M06-SX gives Ta2WIr (space group Fm-3m) a theoretical E_gap of 0.0 eV.
MS-PBEl gives AgLiCdO2 (space group P3m1) a theoretical E_gap of 0.0 eV.
DD-r²SCANH gives MgCdZnSe3 (space group Imm2) a theoretical E_gap of 2.8 eV.
MS0 gives MgY2Zn (space group Fm-3m) a theoretical E_gap of 0.0 eV.
HSEsol gives Lu2AgSn (space group Fm-3m) (in the Y2AgSn lattice) a theoretical E_gap of 0.0 eV.
HSE12s gives Cd2CuInSe4 (space group Cm) a theoretical E_gap of 0.9 eV. Experiment gives Cd2CuInSe4 (alloy, F-43m) a band gap of 1.05 eV.
DFT-HSE06 predicts that Y2In (space group P63/mmc) (+2.4% uniaxial strain along [1-100], other dimensions held) has a theoretical E_gap of 0.0 eV.
HSE12s gives Zr2TaRu6Sn3 (space group Cmmm) a theoretical E_gap of 0.0 eV.
r²SCAN+D3(BJ)-ATM predicts that beta-Ga2O3 (space group C2/m) (-1.5% biaxial strain in the (010) plane) has a theoretical E_gap of 3.2 eV. Experiment gives unstrained Ga2O3 (C2/m) a band gap of 4.8 eV.
DFT-HSE06 predicts that CrAl4 (space group Im-3m) has a theoretical E_gap of 0.3 eV.
DFT-HSE06 gives LaRu2BGe2 (space group P4/mmm) a theoretical E_gap of 0.0 eV.
DFT-HSE06 predicts that BaCrNiAs2 (space group I-4m2) (at 4 GPa) (remark: doubtful) has a theoretical E_gap of 0.0 eV.
SOGGA11 predicts that TaAs (space group I41md) (+1.5% uniaxial strain along [001]) has a theoretical E_gap of 0.0 eV.
optB86b-vdW gives MgRh3B (space group P63/mmc) a theoretical E_gap of 0.0 eV.
DFT-r2SCAN predicts that Sc2Li (space group P21/m) has a theoretical E_gap of 0.0 eV.
DFT-HSE06 gives CdGaSbTe (space group R3m) (+2.25% biaxial (0001) strain at constant perpendicular cell length) a theoretical E_gap of 0.3 eV.